Calculated properties

r2SCAN predicts that Cs2AgI (space group R3m) (remark: without LO-TO splitting) has a highest optical phonon frequency at Γ of 66 1/cm.
SevenNet-l3i5 (machine-learned potential) gives Cs₂KRbAu₂P₂ (space group Pm) (under 4 GPa pressure) an average volume per atom of 29 Å³ per atom.
LDA predicts that aluminum monosulfide (space group P6₃/mmc) (under 6 GPa pressure) has a lowest zone-center optical phonon frequency (negative if imaginary) of 59.53 1/cm.
LDA gives ordered Rb₁.₅K₀.₅Se (space group P4̄m2) an average volume per atom of 38 Å³ per atom.
optPBE-vdW predicts that cadmium metagermanate ilmenite (space group R3̄) has an average volume per atom of 12 Å³ per atom. As measured, CdGeO3 (C2/c) has a volume of 12.98 Å³/atom (diffraction).
PBEsol predicts that NbPt (space group P4/mmm) has an average volume per atom of 16 Å³ per atom.
r2SCAN+D3(BJ) gives trigonal selenium ((0001)-plane biaxial strain: -1%) a lattice constant a of 4.273 Å, a mass per unit volume of 4.932 g cm⁻³ and a perpendicular strain ε⊥ along the (0001) normal of 0.462 %. In the lab, unstrained Se (metallic, P3121) shows a density of 4.79 g/cm³ (298 K). In the lab, unstrained Se (γ, A8, P3121) shows a = 4.366, c = 4.954 Å (298 K).
LDA gives hexagonal diamond silicon (space group P6₃/mmc) (shear strain of +4.5% between the [11̄00] and [0001] directions) a theoretical band gap of 0.2 eV. Measurements on unstrained Si (4-layer polytype, P63/mmc) find a band gap of 1.2 eV (optical transmission).